{"compound": "C2 Mo1 Si1", "space_group": "P3m1, #156", "method": "AM05", "heat of formation [eV/atom]": 0.20}
{"compound": "TiNb2N3", "space_group": "P-3m1", "method": "DFT (r2SCAN)", "atomic volume [A^3/atom]": 10.3}
{"compound": "Si2CGe", "space_group": "P3m1", "method": "DFT (PBE)", "heat of formation [eV/atom]": 0.36}
{"compound": "In2 Sb2 Se3 Te3", "space_group": "Pm, #6", "method": "PBE+D3(BJ)", "electronic DOS in a window of about ±0.4 eV centered on the Fermi energy [states/eV per atom]": 0.222}
{"compound": "indium gallium aluminum oxide (InGa2AlO6)", "space_group": "R3, #146", "method": "DFT (PBEsol)", "atomic volume [A^3/atom]": 10.1}
{"compound": "ordered Mg0.5Cd0.5Se", "space_group": "P3m1, #156", "system": "on the lattice of MgZnSe2", "method": "PET-OMat-S (machine-learned potential)", "C44 [GPa]": 10.47}
{"compound": "H2NiSO5", "space_group": "C2/c", "system": "-1% uniaxial strain along [001]", "method": "DFT (PBE)", "highest spin magnetic moment among all atomic sites [μ_B]": 1.636, "strain energy per atom [meV per atom]": 0.370, "uniaxial normal stress (compression negative) [GPa]": -0.923}
{"compound": "sodium iodide (NaI)", "space_group": "Fm-3m, #225", "method": "GW (G0W0 from LDA)", "calculated minimum direct band gap [eV]": 5.671, "expt.": "band gap 5.9 eV (rock salt, mostly low-temperature values)"}
{"compound": "ruthenium nickel silicide (RuNi3Si4)", "space_group": "Pm, #6", "system": "-0.5% biaxial strain in the (001) plane", "method": "DFT (PBE)", "electronic DOS in a window of about ±0.2 eV centered on the Fermi energy [states/eV per atom]": 0.227, "strain energy per atom [meV per atom]": 0.604, "mean in-plane stress σ∥ (positive = tensile) [GPa]": -1.565}
{"compound": "WSe2", "system": "sheet, +2% biaxial strain in its plane", "method": "DFT (PBEsol)", "CBM depth below vacuum [eV]": 3.77}
{"compound": "L12 Pd3Fe", "system": "-1.2% biaxial strain in the (001) plane", "method": "PW91", "electronic DOS in a window of about ±0.2 eV centered on the Fermi energy [states/eV per atom]": 0.725, "mean magnitude of the group velocity on the Fermi surface [10⁵ m/s]": 3.328, "degree of spin polarisation around EF [%]": -43.52, "highest spin magnetic moment among all atomic sites [μ_B]": 3.354, "expt.": "unstrained Pd3Fe (Cu3Au type, Pm-3m): ordered moment 2.72 μB (for Fe, ordered state)"}
{"compound": "Ge1 O6 Si2", "space_group": "C222, #21", "system": "+2% biaxial strain in the (010) plane", "method": "SevenNet-l3i5 (machine-learned potential)", "atomic volume [A^3/atom]": 15.1}
{"compound": "tungsten molybdenum nitride (W2MoN3)", "space_group": "P3m1, #156", "system": "+2% biaxial strain in the (0001) plane, other dimensions held", "method": "r²SCAN+rVV10", "electronic DOS in a window of about ±0.4 eV centered on the Fermi energy [states/eV per atom]": 0.706}
{"compound": "cubic SrHfO3", "space_group": "Pm-3m", "system": "at 6 GPa", "method": "PBE0@PBE", "calculated minimum direct band gap [eV]": 6.570, "expt.": "SrHfO3 (Pnma): band gap 6.1 eV (film, spectroscopic ellipsometry)"}
{"compound": "vanadium oxide (V2O5)", "space_group": "I4/mmm, #139", "system": "at 5 GPa", "method": "DFT (PBE)", "cell parameter a [Å]": 4.950, "cell parameter along the c axis [Å]": 8.586, "volumetric mass density [g/cm^3]": 2.872, "avg. NN distance rNN [Å]": 1.771, "minimum V–neighbor distance d_min [Å]": 1.734, "expt.": "V2O5 (Pmmn) at ambient pressure: density 3.36 g/cm³ (293 K)"}
{"compound": "intermetallic Sm2YCdZn4", "space_group": "R-3m, #166", "system": "-3% uniaxial strain along [0001], other dimensions held", "method": "DFT (LDA)", "net magnetization [μB per atom]": 1.49}